First-principles data

Ir₃Si₂ (P3̄m1), biaxially strained by +1% in the (0001) plane; HSE12s; calculated band gap: 0.0 eV
RbPtO₆I (P312), using the KPtO₆I cell parameters; DFT (PBEsol); calculated band gap: 2.0 eV
vanadium disulfide (VS₂) (R3m), using the TaS₂ cell parameters; r2SCAN+D3(BJ); net magnetic moment: 0.3 μB/atom
InB₃NP₃ (Pm), pressurized to 3 GPa; hybrid DFT (HSE06); density of states within about 0.2 eV of the Fermi level: 0.130 states/eV per atom
TiNBr (R-3m); r2SCAN+rVV10; volume: 16 Å³/atom; vs lab value: TiNBr (Pmmn): volume 18.26 Å³/atom (diffraction)
OsF2I2 (Cmmm); r2SCAN+rVV10; hole mass (harmonic mean over directions): 0.708 m_e
Co4MgIn3 (P4/mmm); DFT-LDA; density of states within about 0.2 eV of the Fermi level: 0.605 states/eV per atom
CoNi3Au2Sn8 (Pm); r2SCAN+rVV10 (remark: doubtful: it includes the strain energy of another functional's geometry); formation energy: -0.2 eV/atom
NaAlSe₂ (I4̄2d), +1.6% uniaxial strain parallel to [110]; DFT (PBEsol); volume: 26 Å³/atom; vs lab value: unstrained NaAlSe2 (C2/c): volume 24.88 Å³/atom (diffraction)
Sn₂CdBi₂ (I4/mmm); hybrid DFT (HSE06); volume: 30 Å³/atom
YAlCl₆ (C2), biaxially strained by -1% in the (001) plane; PET-OMat-S+D3(BJ) (machine-learned potential); volume: 26 Å³/atom
Mg2Sn2P3As (C2); hybrid DFT (HSE06); formation energy: -0.4 eV/atom
SrRhAg₂F₈ (I4̄m2), pressurized to 2 GPa; DFT (PBEsol); density of states within about 0.4 eV of the Fermi level: 0.403 states/eV per atom; spin polarisation near the Fermi level: 68.66 %; largest spin moment on one atom: 0.768 μB
NbCo₃Ge₂ (P6₃/mmc); MACE-MPA-0 (machine-learned potential); bulk modulus: 216 GPa
ordered Hf₀.₇₅Ti₀.₂₅S₂, nanosheet; hybrid DFT (HSE06); ionization energy: 6.9 eV
C₂N₄O₄S₃ (C2/c), pressurized to 3 GPa; rVV10; hole mass (harmonic mean over directions): 2.249 m_e